Simulation summary

| Crystal | Symmetry | Case | Functional | Remark | Result | experiment |
|---|---|---|---|---|---|---|
| trigonal ordered Cd0.5Zn0.5S | P3m1, No. 156 | (0001) in-plane biaxial strain of +3% | PBEsol | - | lattice parameter a 4.050 angstrom; c-axis length 12.75 angstrom; D_calc 4.435 g/cc; average nearest-neighbor distance ⟨dNN⟩ 2.404 angstrom; shortest Cd nearest-neighbour distance 2.500 angstrom; distance from Cd to its farthest first-shell neighbor 2.520 angstrom | - |
| Ba3ZrSn2O9 | P4/mmm | - | PBEsol | - | mean atomic volume 14.2 Å^3/atom | - |
| trigonal GaAl2 | P-3m1, No. 164 | -1.5% uniaxial deformation along [0001] | PBEsol+SOC | - | calculated electronic band gap 0.00 eV | - |
| orthorhombic AgLiS | Cmcm, No. 63 | - | PBEsol | - | hole effective mass (harmonic mean over directions) 1.144 m_0; G_VRH 7.83 GPa; Young's modulus (Voigt–Reuss–Hill average) 21.09 GPa; Poisson's ratio (Voigt–Reuss–Hill average) 0.347; isotropic aggregate VP 2.751 km s⁻¹ | - |
| MoSeTe | - | free-standing 2D crystal, uniaxial ε = -3% along the shortest lattice translation | PBE | doubtful | ionisation energy 4.72 eV | - |
| trigonal ordered Ge0.25Si0.75O2 | P321, No. 150 | ordered P321 structure with 12% unlike-atom pairs | PW91 | doubtful: it includes the strain energy of another functional's geometry | ΔE vs. P3 order -5.347 meV/atom | - |
| Na3H6NbO7 | R3 | on the lattice of Na3H6VO7 | PBE0 | - | calculated minimum direct band gap 7.396 eV | - |
| trigonal hafnium(IV) silicate (HfSiO4) | P-3m1, No. 164 | - | PBEsol | - | mean atomic volume 22.3 Å^3/atom | HfSiO4 (I41/amd): volume = 10.73 Å³/atom (diffraction) |
| tetragonal LiMgF2 | P4/mmm, No. 123 | under an applied pressure of 10 GPa | r2SCAN+D3(BJ) | - | mean atomic volume 11.1 Å^3/atom | - |
| rutile MgF2 | P42/mnm | at 10 GPa | MACE-MPA-0 (machine-learned potential) | - | mean atomic volume 10.4 Å^3/atom | MgF2 (P42/mnm) at ambient pressure: volume = 10.87 Å³/atom (diffraction) |
| monoclinic tungstia | P2_1/c, No. 14 | - | PBE | doubtful | electron effective mass 0.35 m_0 | electron mass = 0.9 m_e (298 K, approximate value) |
| Janus SnSSe | P3m1, No. 156 | - | LDA | doubtful: it includes the strain energy of another functional's geometry | ΔE relative to Cc -142.7 meV/atom | - |
| Ti | Fm-3m | +3% biaxial strain in the (110) plane, other dimensions held | PBE | - | density of states within about 0.2 eV of the Fermi energy 1.845 states/eV per atom; mean Fermi speed 3.125 10⁵ m/s; elastic strain energy 18.66 meV/atom; mean in-plane stress σ∥ (positive = tensile) 6.717 GPa | - |
| orthorhombic tin(II) oxide (SnO) | Cmc2_1, No. 36 | under an applied pressure of 1 GPa | HSE06@PBE | - | calculated electronic band gap 1.83 eV | SnO (P4/nmm) at ambient pressure: band gap = 0.7 eV (indirect, optical absorption) |
| orthorhombic ordered Mo0.75W0.25S2 | Imm2, No. 44 | - | r2SCAN+rVV10 | - | formation energy per atom -1.04 eV/atom | - |
| monoclinic Ga2AlBSb4 | Pm, No. 6 | - | MACE-MPA-0 (machine-learned potential) | - | bulk modulus K 58 GPa | - |